Calculated properties

formula	symmetry	case	functional	remark	V/N [Å³/atom]	experiment
W2RhAg	I4/mmm	-	r²SCAN	-	15	-
hexagonal Hf4ZnGaO2	P-6m2, No. 187	-	SOGGA11	-	16	-
tetragonal CsSrBi	P4/nmm, No. 129	-	PET-OMAD-S (machine-learned potential)	-	48	-
SnSi3	R3m	-0.8% biaxial strain in the (0001) plane	r²SCAN	-	23	-
cubic Li2IrGa	F-43m, No. 216	-	r²SCAN	-	13	Li2IrGa (Fm-3m): volume 13.77 Å³/atom (diffraction)
tetragonal Ti8Mo2NiPt	I4/mmm, No. 139	+0.75% (100) biaxial strain	r²SCAN	-	16	-
trigonal GaAl3N4	P3m1, No. 156	uniaxial strain ε = +1.2% along [0001]	PET-MAD-S 1.6 (machine-learned potential)	-	11	-
rhombohedral ZnO	R3m, No. 160	-	PET-OMat-S+D3(BJ) (machine-learned potential)	-	12	ZnO (P63mc): volume 11.90 Å³/atom (293 K, diffraction)
rhombohedral NaFeS3	R-3, No. 148	+1% (0001) biaxial strain	GGA-PBEsol	-	19	-
cubic NaCaBi	F-43m, No. 216	-	r²SCAN	-	35	-
ThCr2Si2-type SrRh2As2	-	uniaxial strain ε = +3.6% along [001]	AM05	-	20	-
WPtAgAl	F-43m	-	GGA-PBEsol	-	15	-
orthorhombic GaAlBSb3	Imm2, No. 44	-	GGA-PBEsol	-	25	-
monoclinic RbNaMgO2	C2/c, No. 15	+1.5% (001) biaxial strain	B3LYP	-	17	-
monoclinic MoGaO3	P2_1/m, No. 11	-	GGA-PBEsol	not the ground state	13	-
tetragonal SrAg2Ga2	I4/mmm, No. 139	-	mBEEF	-	22	-